Calculations on HfMoN2 (P-3m1) (+1.5% uniaxial strain along [1-100]) with SCAN (remark: doubtful) yield an avg. Fermi velocity v_F of 3.500 10⁵ m/s.

With r2SCAN, we obtain for SiGa (Pm-3m) an avg. Fermi velocity v_F of 15.82 10⁵ m/s.

Calculations on ordered SnS0.5Te0.5 (Pm) (on the lattice of Ge2STe) with PBEsol (remark: doubtful) yield an avg. Fermi velocity v_F of 4.615 10⁵ m/s.

With PBEsol, we obtain for CsCl-type VMn an avg. Fermi velocity v_F of 5.086 10⁵ m/s.

With WC, we obtain for SiSbCl (P3m1) an avg. Fermi velocity v_F of 4.128 10⁵ m/s.

With SCAN, we obtain for NaTiNBr (R3m) an avg. Fermi velocity v_F of 2.480 10⁵ m/s and a max. atomic spin moment m_s of 0.838 μB.

With LDA, we obtain for Ti2SiGe (P-6m2) (+2% biaxial strain in the (11-20) plane, other dimensions held) an avg. Fermi velocity v_F of 2.830 10⁵ m/s, an E_strained − E_unstrained of 11.72 meV atom⁻¹ and a mean in-plane stress σ_∥ (positive = tensile) of 5.484 GPa.

Calculations on 4H-Ag (P63/mmc) (+4.5% shear strain between [0001] and [11-20]) with SCC-DFTB (tight binding) yield an avg. Fermi velocity v_F of 10.96 10⁵ m/s, an E_strained − E_unstrained of 1.138 meV atom⁻¹ and a σ_shear of 0.449 GPa.

With PBEsol, we obtain for WC-type vanadium mononitride an avg. Fermi velocity v_F of 2.528 10⁵ m/s, a free-carrier plasma energy averaged over all directions of 1.771 eV, a Drude ħω_p (ab-plane component) of 1.819 eV, an intraband plasma energy for polarisation parallel to the c axis of 1.672 eV, a bulk resistivity × MFP, directional mean of 46.86 10⁻¹⁶ Ω m² and a ρλ perpendicular to the c-axis of 43.76 10⁻¹⁶ Ω m². Experimentally, VN (Fm-3m) has a plasma energy of 6.4 eV (film, 300 nm, spectroscopic ellipsometry) and a plasma energy of 8.04 eV (film, 295 K, Drude-Lorentz fit to published optical spectra).

With r2SCAN, we obtain for δ-TiH2 (Fm-3m) (-2.25% biaxial strain in the (110) plane) (remark: doubtful) an avg. Fermi velocity v_F of 2.232 10⁵ m/s.

Calculations on 1T-platinum ditelluride with rev-vdW-DF2 (remark: doubtful) yield an avg. Fermi velocity v_F of 5.267 10⁵ m/s.

With r2SCAN, we obtain for TaWN2 (P4/mmm) (remark: doubtful) an avg. Fermi velocity v_F of 6.682 10⁵ m/s.

With PBEsol, we obtain for lutecium (Lu) (P6_3/mmc) (at 6 GPa) (remark: doubtful) an avg. Fermi velocity v_F of 3.136 10⁵ m/s.

Calculations on AlW3 (Fm-3m) with RPBE (remark: doubtful) yield an avg. Fermi velocity v_F of 4.370 10⁵ m/s.

Calculations on anti-NiAs-type niobium mononitride with RPBE (remark: doubtful) yield an avg. Fermi velocity v_F of 4.241 10⁵ m/s.

Calculations on CsCl-type LiAg (Pm-3m) with r2SCAN (remark: doubtful) yield an avg. Fermi velocity v_F of 10.76 10⁵ m/s.

With optB88-vdW, we obtain for ZnPbS2 (P4mm) an avg. Fermi velocity v_F of 4.475 10⁵ m/s.

Calculations on FeMnSSe (R3m) with PBE yield an avg. Fermi velocity v_F of 3.159 10⁵ m/s and a max. atomic spin moment m_s of 3.499 μB.

With PBE, we obtain for NiCu (Cmmm) (at 9 GPa) an avg. Fermi velocity v_F of 3.354 10⁵ m/s.

With PW91, we obtain for AgCuAu (I4mm) (remark: doubtful) an avg. Fermi velocity v_F of 10.54 10⁵ m/s.

Calculations on NiAg (R-3m) (+0.5% uniaxial strain along [0001]) with PBEsol yield an avg. Fermi velocity v_F of 3.071 10⁵ m/s, an E_strained − E_unstrained of 0.211 meV atom⁻¹ and a uniaxial stress (tension positive) of 1.079 GPa.

With PBEsol, we obtain for L10 AuCu (+1% biaxial strain in the (001) plane, other dimensions held) (remark: doubtful) an avg. Fermi velocity v_F of 9.329 10⁵ m/s and an E_strained − E_unstrained of 3.299 meV atom⁻¹.

Calculations on B1 holmium mononitride with PBE yield an avg. Fermi velocity v_F of 0.321 10⁵ m/s and a max. atomic spin moment m_s of 3.879 μB. Experimentally, it has an ordered moment of 8.9 μB (rock salt, for Ho).

With PBEsol, we obtain for Mg2CoAg (P4/mmm) an avg. Fermi velocity v_F of 4.189 10⁵ m/s.

With PBE, we obtain for NiAs-type chromium monoantimonide (at 2.5 GPa) (remark: doubtful) an avg. Fermi velocity v_F of 4.342 10⁵ m/s.

Calculations on NiAl3 (R-3m) (+1.5% biaxial strain in the (0001) plane, other dimensions held) with PBEsol (remark: doubtful) yield an avg. Fermi velocity v_F of 6.495 10⁵ m/s.

Calculations on L12 FeNi3 (+1.5% uniaxial strain along [001], other dimensions held) with optB88-vdW (remark: doubtful) yield an avg. Fermi velocity v_F of 2.925 10⁵ m/s.

With PBE, we obtain for InGaAsBi (P3m1) an avg. Fermi velocity v_F of 3.218 10⁵ m/s.

With MS2, we obtain for NiSc (Pm-3m) (-1.5% biaxial strain in the (001) plane) an avg. Fermi velocity v_F of 6.249 10⁵ m/s.

With PBEsol, we obtain for B2 AlRh (Pm-3m) (remark: doubtful) an avg. Fermi velocity v_F of 5.151 10⁵ m/s.

Calculations on CsCl-type LiAu (Pm-3m) (+1.5% shear strain between [001] and [110]) with PBE (remark: doubtful) yield an avg. Fermi velocity v_F of 8.856 10⁵ m/s.

With PBE, we obtain for CdCoO2 (R3m) (remark: not the ground state) an avg. Fermi velocity v_F of 1.418 10⁵ m/s and a max. atomic spin moment m_s of 2.546 μB.